First-principles data

Q: What does HSE06 give for ordered AlP0.5As0.5 in R3m?
A: The average volume per atom is 21.6 A^3/atom.

Q: What does r²SCAN+rVV10 give for NbTi2SSe5 in P3m1 (+2% biaxial strain parallel to (0001))?
A: The lattice constant a is 3.575 angstrom, the c-axis lattice parameter is 18.05 angstrom, the density is 5.115 g/cm3, the mean nearest-neighbour distance is 2.554 angstrom, the shortest bond length from Se to its first coordination sphere is 2.556 angstrom and the longest center-to-vertex distance in the Se coordination polyhedron is 2.618 angstrom.

Task: estimate the vdW-DF3-opt1 result for CH4N2O in P-42_1m (under 3 GPa).
Answer: computed band gap 5.15 eV
In experiments on CH4N2O (P-421m) at ambient pressure, the optical gap is 6.18 eV (optical data).

Task: estimate the PBEsol result for Al3ScO6 in R-3.
Answer: computed minimum direct energy gap 4.402 eV

Task: estimate the PET-MAD-S 1.6+D3(BJ) (machine-learned potential) result for CsClF6 in R-3.
Answer: polycrystalline shear modulus in the Voigt-Reuss-Hill approximation 7.16 GPa, E_VRH 19.05 GPa, stiffness matrix element C11 37.00 GPa, stiffness matrix element C12 12.95 GPa, stiffness matrix element C13 6.30 GPa and stiffness matrix element C33 44.20 GPa

Q: What does r2SCAN give for TiOsFeAl in F-43m (+3.6% biaxial strain in the (001) plane) (remark: doubtful: the cells may be in different spin or electronic states, so their differences needn't come from the stated change)?
A: The net magnetic moment μ is 0.40 Bohr magnetons per atom.

Q: What does r2SCAN give for Nb3Co3Pt2 in Pmm2?
A: The electronic DOS in a window of about ±0.2 eV centered on the Fermi energy is 0.789 states/eV per atom, the electron spin polarization in an energy window around EF is -3.29 % and the largest atomic spin magnetic moment is 2.012 μ_B.

Task: estimate the HSE06 result for Zn3S2Se in P-4m2.
Answer: formation energy per atom -0.91 eV/atom

Q: What does rev-vdW-DF2 give for TiPt2Se6 in C2/m?
A: The formation energy per atom is -0.57 eV/atom.

Q: What does LAK give for Cd4SSe2Te in P4/mmm (under 3 GPa)?
A: The electronic DOS in a window of about ±0.2 eV centered on the Fermi energy is 0.069 states/eV per atom.

Task: estimate the r2SCAN result for ordered InP0.5As0.5 in R-3m.
Answer: bulk modulus B 56 GPa

Task: estimate the PBEsol result for La2CoIr3B4C2 in P4_2/mcm.
Answer: average volume per atom 12.5 A^3/atom

Q: What does N12 give for alpha-Mg2V2O7 in P21/c (-3% uniaxial strain along [010], other dimensions held)?
A: The strain energy Es is 6.570 meV/atom and the tension-positive uniaxial stress is -5.590 GPa.

Q: What does HSE06 give for Ru3Ir2PdNi6 in Pmm2?
A: The average volume per atom is 12.2 A^3/atom.

Task: estimate the r2SCAN result for Ni4Pt5Cu in P4/mmm.
Answer: electronic DOS in a window of about ±0.2 eV centered on the Fermi energy 0.908 states/eV per atom, electron spin polarization in an energy window around EF -59.08 % and largest atomic spin magnetic moment 1.013 μ_B

Task: estimate the PBEsol result for Cu3Ta13 in Amm2 (cell parameters taken from Cu3Mo13).
Answer: electronic DOS in a window of about ±0.4 eV centered on the Fermi energy 0.756 states/eV per atom

Task: estimate the TASK result for B2PAs in I-42d (uniaxial [001] strain of +0.8%).
Answer: hole effective mass (harmonic mean over directions) 0.222 m0

Q: What does PBEsol give for TiZr2N in Immm?
A: The average volume per atom is 16.4 A^3/atom.

Task: estimate the r²SCAN+D3(BJ) result for AuCl3 in P2_1/c (-0.5% biaxial strain parallel to (001)).
Answer: strain energy Es 0.149 meV/atom and mean in-plane stress σ∥ (positive = tensile) -0.051 GPa

Q: What does optB88-vdW give for Hg2Mg5S7 in I-4m2 (remark: doubtful: it includes the strain energy of another functional's geometry)?
A: The formation energy per atom is -1.23 eV/atom.

Task: estimate the PBEsol result for RuNiCo6 in Pmm2.
Answer: electronic DOS in a window of about ±0.2 eV centered on the Fermi energy 1.098 states/eV per atom, electron spin polarization in an energy window around EF -17.65 % and largest atomic spin magnetic moment 1.628 μ_B

Task: estimate the r2SCAN result for BaTeF6 in C2 (remark: doubtful: it includes the strain energy of another functional's geometry).
Answer: formation energy per atom -2.99 eV/atom

Task: estimate the r2SCAN result for Hg4ZnSeTe4 in I-4m2.
Answer: lattice constant a 4.529 angstrom, c-axis lattice parameter 32.07 angstrom, density 7.356 g/cm3, mean nearest-neighbour distance 2.748 angstrom, shortest bond length from Te to its first coordination sphere 2.680 angstrom and longest center-to-vertex distance in the Te coordination polyhedron 2.838 angstrom

Q: What does revPBE0 give for Ga2AlSb2P in Imm2?
A: The computed minimum direct energy gap is 2.167 eV.